{"compound": "Ti2CoNiSi2", "space_group": "No. 11", "method": "DFT (PBE)", "formation energy [eV per atom]": -0.83}
{"compound": "LaB6", "space_group": "Pm-3m", "system": "neutral B vacancy, 28-atom cell, B-rich", "method": "DFT (PBEsol)", "formation energy [eV]": 3.51}
{"compound": "monoclinic InGaO3", "space_group": "C2/m", "system": "Sn substituting for Ga, 1 in 6", "method": "DFT (PBEsol)", "remark": "doubtful: it includes the strain energy of another functional's geometry", "substitution energy [eV]": 1.98}
{"compound": "WSSe", "system": "neutral S-on-Se antisite in a sheet, 36-atom cell", "method": "DFT (PBE)", "height between the outermost atoms [Å]": 3.309, "mean outward shift of the defect site's first shell of neighbours [Å]": -0.006, "largest shift of a host atom [Å]": 0.049}
{"compound": "TaP", "space_group": "I41md", "system": "(110) surface, 4.7 Å film", "method": "HSEsol", "work function [eV]": 4.71}
{"compound": "Ge5Si (0 1 0)", "space_group": "No. 44", "system": "H-terminated 12.1 Å slab", "method": "DFT-LDA", "ionization potential [eV]": 4.32}
{"compound": "beta-gallium monoselenide", "space_group": "No. 194", "system": "isolated sheet, 1 layer thick", "method": "PBE0@PBE", "computed smallest direct gap [eV]": 3.677, "experimental value": "bulk GaSe (P63/mmc): smallest direct gap = 1.97 eV (powder, diffuse reflectance)"}
{"compound": "MoNiSi (1 1 0)", "space_group": "No. 216", "system": "thickness t = 5.9 Å", "method": "DFT (PBE)", "net magnetic moment [μB per atom]": 0.00}
{"compound": "Ta2TiC3 (1 1 0)", "space_group": "No. 139", "system": "thickness t = 8.8 Å", "method": "DFT-LDA", "density of states within about 0.2 eV of the Fermi level [states/eV per atom]": 0.241}
{"compound": "Y2AlSi2", "space_group": "No. 71", "system": "indium-for-aluminum substitution (InAl), x_In = 25%", "method": "DFT-LDA", "density of states within about 0.4 eV of the Fermi level [states/eV per atom]": 0.426}
{"compound": "TaNbN2", "space_group": "No. 187", "system": "neutral niobium antisite on the tantalum site (NbTa), simulation box of 48 atoms", "method": "DFT (PBEsol)", "density of states within about 0.4 eV of the Fermi level [states/eV per atom]": 0.191}
{"compound": "Al2Cu", "space_group": "P-3m1", "system": "Si substituting for Al, 1 in 18", "method": "MACE-MPA-0 (machine-learned potential)", "substitution energy [eV]": 0.38}
{"compound": "GeSiN2O (1 0 0)", "space_group": "No. 4", "system": "thickness t = 4.8 Å", "method": "DFT-LDA", "ionization potential [eV]": 7.29}
{"compound": "GeSi3", "space_group": "No. 115", "system": "indium-for-germanium substitution (InGe), 1 in every 8 substituted", "method": "DFT (PBEsol)", "computed gap between filled and empty levels [eV]": 0.000}
{"compound": "C14 Laves phase CaLi2 (10-10)", "space_group": "No. 194", "system": "thickness t = 5.3 Å", "method": "r2SCAN meta-GGA", "density of states within about 0.2 eV of the Fermi level [states/eV per atom]": 0.735}
{"compound": "Li2BiNbO6 (11-20)", "space_group": "No. 148", "system": "thickness t = 10.5 Å", "method": "BLYP", "computed smallest direct gap [eV]": 0.871}